DFT results

Al₂GaAsSb₂ (100) surface in Imm2, slab thickness = 4.2 Å / DFT-PBEsol / ionisation energy: 5.23 eV
CuBS₂ in I-42d, Ge_B defect, substituted fraction x = 1/8 / DFT (r2SCAN) / lattice parameter a: 5.028 angstrom / unit cell dimension c: 9.329 angstrom / ⟨d⟩ from the doped site to its 4 NNs: 2.351 angstrom / volumetric strain based on volume per atom: 4.918 %
HfNiSi2 in Pmn21, (100) surface, 5.7 Å film / SevenNet-0 (machine-learned potential) / surface energy γ: 1.18 J m-2
MoWSe₂Te₂ in P3m1, Sb_Te defect (site 3 of 4), substituted fraction x = 1/12 / DFT-PBE (remark: doubtful) / total magnetization of the cell: 0.369 μ_B / largest local spin magnetic moment μ_spin: 0.068 μ_B
CdCoSn₂O₆ (cadmium cobalt tin oxide) in R3 / rev-vdW-DF2 / DOS within ~0.4 eV of EF: 0.234 states/eV per atom / spin polarization near the Fermi level: -95.53 % / largest local spin magnetic moment μ_spin: 2.575 μ_B
Sc₃TiN₄ (scandium titanium nitride) in Pm-3m / DFT-PBE (remark: doubtful) / DOS within ~0.4 eV of EF: 0.171 states/eV per atom
CuZrSiAs in P4/nmm, P_As defect, substituted fraction x = 1/8 / DFT-PBEsol / DOS within ~0.4 eV of EF: 0.191 states/eV per atom
TaWN2 in Pmn21, (100) surface, 6.1 Å film / DFT-PBEsol / computed electronic band gap: 0.00 eV
ZnO in P42/mnm, neutral Zn vacancy, 32-atom cell / DFT-PBE / computed widest gap in the density of states around EF: 0.994 eV / computed energy gap between occupied and unoccupied states: 0.000 eV [lab value: undoped ZnO (P63mc): band gap 3.37 eV (powder, 10 K, photoluminescence)]
Li₂SnN₂ (lithium tin nitride) in P-3m1 / DFT-PBEsol (remark: doubtful: it includes the strain energy of another functional's geometry) / formation energy: -0.34 eV per atom
Al₂O₃ (aluminum oxide) in R3m, (11-20) slab, slab thickness = 9.1 Å / DFT (LDA) (remark: doubtful: it includes the strain energy of another functional's geometry) / surface energy γ: 1.92 J m-2 [lab value: Al2O3 (phase not stated): mean surface energy 0.905 J/m² (polycrystal)]
B2 AlCo / MEAM (force field) / volume: 11.7 Å^3/atom
CoTe₂ (cobalt telluride) in Pnnm, (010) slab, slab thickness = 15.5 Å / DFT-PBE / DOS within ~0.2 eV of EF: 0.524 states/eV per atom
m-HfO₂, N_O defect (4-fold site), doped with 12.5% nitrogen / DFT-PBEsol / total magnetization of the cell: 1 μ_B / largest local spin magnetic moment μ_spin: 0.427 μ_B
GeZrO4 in Cmmm, (100) surface, 13.1 Å film / HSE06@PBE / ionisation energy: 8.98 eV
CdZnS₂ (cadmium zinc sulfide), (11-20) surface slab, thickness t ≈ 8 Å (ordered-cell indices) / HSE06@PBE / ionisation energy: 6.87 eV
HfC, (110) film, about 10 Å thick, with S for the outermost C / DFT (LDA) (remark: doubtful) / density of states at the Fermi level: 0.426 states/eV per atom
cubic TiS₂ (001) surface in Fd-3m, slab thickness = 9.8 Å / DFT-PBE / mean NN distance: 2.340 angstrom / vertical distance between the film's topmost and bottommost nuclei: 7.748 angstrom / minimum distance between any two atoms: 2.290 angstrom
Sc-Ag-Cd-Al compound ScAgCdAl in F-43m, (110) slab, slab thickness = 9.4 Å / DFT-PBEsol / work function: 4.22 eV
InAlZnO₄ (indium aluminum zinc oxide) in R3m, (11-20) slab, slab thickness = 6.6 Å / PBE+D3 / ionisation energy: 6.29 eV
Co-Ir compound CoIr₂ in C2/c, (001) slab, slab thickness = 4.3 Å / DFT (r2SCAN) (remark: doubtful) / largest local spin magnetic moment μ_spin: 2.078 μ_B
Ti₃CrN₄ (titanium chromium nitride) in P4/mmm, Cr_Ti (q = 0) defect (site 2 of 2), pure-element reservoirs, 32-atom supercell / PET-OMat-S (machine-learned potential) / formation enthalpy: 2.84 eV
AsPTe₃ in C2/m, atomically thin sheet, number of layers: 2 / r²SCAN+D3(BJ) / conduction band minimum below the vacuum level: 4.11 eV
Bi, (11-20) surface slab, thickness ~12 Å, Sb replacing the outermost Bi atoms / hybrid DFT (HSE06) (remark: doubtful: the step to a band edge, which was taken from another method's bands, may not hold here) / computed electronic band gap: 0.00 eV
Al₂AsP in Cm / MACE-MPA-0+D3(BJ) (machine-learned potential) / shear modulus (VRH average): 38.14 GPa / aggregate Young's modulus Y (VRH): 101.1 GPa / elastic constant C11: 156.2 GPa / elastic constant C12: 69.64 GPa / elastic constant C13: 61.29 GPa / elastic constant C33: 168.3 GPa
Pt₂Sn₂S₇Se in P3m1, Sᵢ (q = 0) defect, 36 atoms/cell / PBE+D3(BJ) / computed widest gap in the density of states around EF: 0.373 eV / computed energy gap between occupied and unoccupied states: 0.373 eV
TiNiSi₂ (titanium nickel silicide), (100) surface slab, thickness t ≈ 8 Å (ordered-cell indices) / DFT (r2SCAN) / computed electronic band gap: 0.00 eV
InGa4AlN6 in P3 / PET-OMAD-S (machine-learned potential) / longitudinal sound speed in the polycrystalline material: 7.060 km/s / polycrystalline transverse sound velocity: 3.933 km/s / Debye characteristic temperature from elastic data: 572.3 K
CsCl-type InRh (110) surface, slab thickness = 13.5 Å / WC / DOS within ~0.2 eV of EF: 0.383 states/eV per atom
Hf2TiSe6 in C2/m, sheet, 1 layer / PBE+D3(BJ) / formation energy: -1.14 eV per atom
Si₃CGe₂ (100) surface in I-4m2, slab thickness = 9.1 Å / DFT (LDA) / work function: 4.75 eV
AgAlCl₄ (silver aluminum chloride) in C2/m / DFT (LDA) / directionally averaged hole effective mass (harmonic mean): 2.801 mₑ